DFT results

B2 ScAg (space group Pm-3m) by PBEsol => elastic constant C44 48.33 GPa, Poisson's ratio (Hill average) 0.350, longitudinal speed of sound in a polycrystal 4.506 km/s, transverse speed of sound in a polycrystal 2.164 km/s, elastic Debye temperature 269.9 K
La2Ni2In (space group No. 127), +4.5% shear strain between [110] and [001] by r²SCAN => calculated band gap 0.00 eV [measured: unstrained La2Ni2In (P4/mbm): band gap = 0 eV (a metal, no gap)]
SiGe (space group Ama2), -1.6% uniaxial strain along [100] by r²SCAN => lowest optical phonon at the zone centre (negative if imaginary) 71.98 cm⁻¹
S (space group No. 152) by PBE+D3(BJ) => mean electron mass 1.29 electron masses